r²SCAN gives trigonal NaSr$_2$AsI$_2$ (space group P-3m1) a net moment of 0.0 μB per atom.
HSE predicts that Ti2Al2C3O (space group P-3m1) has a calculated band gap of 0.0 eV.
r²SCAN gives TmSc3O6 (space group P21/m) a volume of 12 Å³ per atom.
PBEsol+DMFT at 600 K with a fixed double counting, paramagnetic gives HfVMnC (space group I4mm) (double counting: fixed, bands: pbesol, kelvin: 600) a paramagnet's gap by DMFT of 0.0 eV, a mass enhancement by DMFT of 1.30, an electronic heat capacity coefficient γ by DMFT, per formula unit of 3.1 mJ/(mol K²), a paramagnet's largest lasting local moment along one axis by DMFT of 0.18 μB and a largest instantaneous local moment along one axis by DMFT of 1.99 μB.
r²SCAN predicts that rhombohedral CsICl$_2$ (space group R-3m) has an energy of formation of -1.3 eV per atom. Measurements on it find a formation enthalpy of -511 kJ/mol (powder, reaction calorimetry with aqueous silver nitrate).
r2SCAN+DMFT at 600 K with a fixed double counting predicts that trigonal Li$_2$Ti$_3$Sb$_2$Te$_2$ (space group P-3m1) (double counting: fixed, bands: r2scan, kelvin: 600) has a magnetic ions' share of the states at the poorer edge of the gap by DMFT, taken as 0 if there is no gap or a wide band sets it of 0.00 %.
r²SCAN gives rhombohedral Fe$_2$Ru$_3$Ge (space group R-3m) a volume of 13 Å³ per atom.
r2SCAN+rVV10 predicts that a (001)-oriented surface of keutschite (AgCu$_2$AsS$_4$) has a surface energy of 0.5 J/m².
r2SCAN+U predicts that monoclinic Ni$_3$NbO$_6$ (space group C2/c) (remark: the magnetic order is undecided) has a net moment of 0.1 μB per atom.
r²SCAN gives triclinic Cu$_2$IrO$_4$ (space group P-1) a net moment of 0.0 μB per atom.
GGA-PBEsol gives tetragonal NdNiO$_2$ (space group P4/mmm) a density of 8.00 g/cm³, an energy above competing phases of 169 meV/atom and a states at Fermi level of 0.22 per eV per atom.
r2SCAN+U gives monoclinic CuTiO$_3$ (space group Cc) a volume of 10 Å³ per atom.